Computed values

formula	space group	case	theory	remark	result	lab value
B20 RuGe	P213	-3% uniaxial strain along [001]	DFT (r2SCAN)	-	density 10.16 g cm⁻³; mean NN distance 2.440 Å; smallest first-neighbour distance of germanium 2.440 Å; longest Ge bond length in the first coordination shell 3.058 Å; average transverse strain 1.153 %	-
Cs2MgCl4	I4/mmm	-	hybrid DFT (HSE06)	-	density 3.211 g cm⁻³; mean NN distance 2.812 Å; cell length a 5.125 Å; length of lattice vector c 17.00 Å; ⟨d⟩ from the Mg site to its 6 NNs 2.538 Å	-
HfSn2Se6	C2/m	-	r2SCAN+D3(BJ)	-	density 6.262 g cm⁻³; mean NN distance 2.689 Å; cell length a 14.06 Å; b-axis length 3.794 Å; length of lattice vector c 9.192 Å; angle between the a and c axes of the conventional cell 105.8 °	-
Ba2SrAs2	P-3m1	-	DFT (PBEsol)	-	density 4.842 g cm⁻³; mean NN distance 3.245 Å; cell length a 5.413 Å; length of lattice vector c 6.922 Å; mean Sr–neighbor distance (11 nearest neighbors) 3.578 Å; mean Ba–neighbor distance (11 nearest neighbors) 3.661 Å	-
HfSiO4	I41/amd	-	DFT (r2SCAN)	-	density 7.009 g cm⁻³; mean NN distance 1.704 Å; cell length a 6.556 Å; length of lattice vector c 5.966 Å; mean Hf–neighbor distance (8 nearest neighbors) 2.182 Å	density = 7 g/cm³ (hafnon, zircon type), a = 6.572, c = 5.963 Å (zircon)
TaNbPt	Fmmm	-	DFT (r2SCAN)	-	density 14.71 g cm⁻³; mean NN distance 2.685 Å; cell length a 5.183 Å; b-axis length 8.968 Å; length of lattice vector c 9.110 Å; ⟨d⟩ from the Pt site to its 10 NNs 2.716 Å	-
TaB4	P63/mmc	-	DFT (r2SCAN)	-	density 8.536 g cm⁻³; mean NN distance 1.836 Å; cell length a 2.973 Å; length of lattice vector c 11.40 Å; ⟨d⟩ from the Ta site to its 8 NNs 2.369 Å	-
CaNiSi	P4/nmm	-	DFT (r2SCAN)	-	density 3.820 g cm⁻³; mean NN distance 2.542 Å; cell length a 4.080 Å; length of lattice vector c 6.625 Å; ⟨d⟩ from the Si site to its 4 NNs 2.331 Å	-
IrPtGeSi	Pmc21	-	DFT (r2SCAN)	-	density 13.20 g cm⁻³; mean NN distance 2.405 Å; cell length a 3.601 Å; b-axis length 6.175 Å; length of lattice vector c 5.520 Å; ⟨d⟩ from the Ir site to its 10 NNs 2.662 Å	-
La4Pt2Cu3Ag3	Fmm2	-	DFT (r2SCAN)	-	density 8.853 g cm⁻³; mean NN distance 2.711 Å; cell length a 7.737 Å; b-axis length 8.772 Å; length of lattice vector c 16.14 Å; mean Cu–neighbor distance (3 nearest neighbors) 2.530 Å	-
Zr3Cu3SiGe2	P-62m	-	DFT (r2SCAN)	-	density 7.369 g cm⁻³; mean NN distance 2.573 Å; cell length a 6.526 Å; length of lattice vector c 3.896 Å; ⟨d⟩ from the Zr site to its 15 NNs 3.040 Å	-
La3Au3Bi2SbH3	R3	-	hybrid DFT (HSE06)	-	density 9.928 g cm⁻³; mean NN distance 2.221 Å; cell length a 8.000 Å; length of lattice vector c 14.04 Å; ⟨d⟩ from the Bi site to its 3 NNs 2.850 Å	-
RbHgBiBrCl5	P1	-	DFT (r2SCAN)	-	density 3.950 g cm⁻³; mean NN distance 2.699 Å; cell length a 7.067 Å; b-axis length 7.091 Å; length of lattice vector c 7.200 Å; mean Br–neighbor distance (2 nearest neighbors) 2.811 Å	-
BaSnTe2	R-3m	-	DFT (PBEsol)	-	density 5.801 g cm⁻³; mean NN distance 3.270 Å; cell length a 4.668 Å; length of lattice vector c 23.26 Å; ⟨d⟩ from the Ba site to its 6 NNs 3.429 Å	-
Hf2Au3	P4/nmm	-	DFT (r2SCAN)	-	density 16.82 g cm⁻³; mean NN distance 2.874 Å; cell length a 3.526 Å; length of lattice vector c 15.05 Å; ⟨d⟩ from the Hf site to its 10 NNs 2.958 Å	-
In2AlNSb2	I-4m2	-	DFT (r2SCAN)	-	density 5.538 g cm⁻³; mean NN distance 2.468 Å; cell length a 4.184 Å; length of lattice vector c 17.61 Å; ⟨d⟩ from the N site to its 4 NNs 2.313 Å	-
Ba2GeSe4	P21/m	-	hybrid DFT (HSE06)	-	density 4.965 g cm⁻³; mean NN distance 2.614 Å; cell length a 7.150 Å; b-axis length 7.129 Å; length of lattice vector c 9.177 Å; angle between the a and c axes of the conventional cell 108.5 °	a = 6.996, b = 7.094, c = 9.174 Å (diffraction structure determination, on the paper's own axes)
YScCuIn	F-43m	-	DFT (r2SCAN)	-	density 5.884 g cm⁻³; mean NN distance 3.059 Å; cell length a 7.064 Å; ⟨d⟩ from the Cu site to its 8 NNs 3.059 Å	-
Pb3SnSe4	Cmmm	-	DFT (r2SCAN)	-	density 7.569 g cm⁻³; mean NN distance 3.055 Å; cell length a 8.688 Å; b-axis length 12.28 Å; length of lattice vector c 4.342 Å; ⟨d⟩ from the Pb site to its 6 NNs 3.082 Å	-
K2ClBr	R-3m	-	hybrid DFT (HSE06)	-	density 2.332 g cm⁻³; mean NN distance 3.230 Å; cell length a 4.599 Å; length of lattice vector c 22.57 Å; ⟨d⟩ from the K site to its 6 NNs 3.255 Å	-
SnC	P42/mnm	-	hybrid DFT (HSE06)	-	density 6.517 g cm⁻³; mean NN distance 2.149 Å; cell length a 6.124 Å; length of lattice vector c 3.552 Å; ⟨d⟩ from the Sn site to its 4 NNs 2.178 Å	-
HfTi3S3Se5	Pm	-	r2SCAN+D3(BJ)	-	density 5.186 g cm⁻³; mean NN distance 2.488 Å; cell length a 6.138 Å; b-axis length 3.546 Å; length of lattice vector c 11.96 Å; angle between the a and c axes of the conventional cell 90.10 °	-
CdZn2Ga	P4/mmm	-	DFT (r2SCAN)	-	density 7.327 g cm⁻³; mean NN distance 2.557 Å; cell length a 3.698 Å; length of lattice vector c 5.185 Å; ⟨d⟩ from the Cd site to its 10 NNs 2.866 Å	-
Ba2CuAgN	P4/mmm	-	DFT (r2SCAN)	-	density 6.159 g cm⁻³; mean NN distance 2.586 Å; cell length a 5.767 Å; length of lattice vector c 3.730 Å	-
ZnInNO	Pmc21	-	DFT (r2SCAN)	-	density 6.284 g cm⁻³; mean NN distance 2.038 Å; cell length a 3.486 Å; b-axis length 5.809 Å; length of lattice vector c 5.486 Å; ⟨d⟩ from the In site to its 4 NNs 2.120 Å	-
Fe2CoPb	F-43m	-	DFT (r2SCAN)	-	density 11.04 g cm⁻³; mean NN distance 2.643 Å; cell length a 6.104 Å; ⟨d⟩ from the Pb site to its 8 NNs 2.643 Å	-
CaZnSi	I41md	-	DFT (r2SCAN)	-	density 3.507 g cm⁻³; mean NN distance 2.662 Å; cell length a 4.183 Å; length of lattice vector c 14.46 Å; ⟨d⟩ from the Ca site to its 12 NNs 3.193 Å	-
SnGe	F-43m	+3% biaxial strain in the (001) plane	DFT (PBEsol)	-	density 5.389 g cm⁻³; mean NN distance 2.677 Å; smallest first-neighbour distance of germanium 2.677 Å; longest Ge bond length in the first coordination shell 2.677 Å; εzz (z normal to the (001) plane) -2.838 %	-
LuMn2Sb2	P-3m1	-	DFT (PBEsol)	doubtful	density 7.950 g cm⁻³; length of lattice vector c 6.814 Å; ⟨d⟩ from the Lu site to its 6 NNs 3.017 Å	-
Sn2Ta2O7	C2/m	-	DFT (r2SCAN)	-	density 7.700 g cm⁻³; mean NN distance 1.944 Å; cell length a 8.123 Å; b-axis length 6.896 Å; length of lattice vector c 5.484 Å; angle between the a and c axes of the conventional cell 93.10 °	Sn2Ta2O7 (sukulaite, Fd-3m): density = 8.33 g/cm³ (synthetic)
LiZrRuP	F-43m	-	DFT (r2SCAN)	-	density 6.779 g cm⁻³; mean NN distance 2.636 Å; cell length a 6.087 Å; ⟨d⟩ from the P site to its 8 NNs 2.636 Å	-
Zn2GeSiSb4	I-4	-	DFT (r2SCAN)	-	density 5.334 g cm⁻³; mean NN distance 2.614 Å; cell length a 6.091 Å; length of lattice vector c 12.06 Å; ⟨d⟩ from the Sb site to its 4 NNs 2.629 Å	-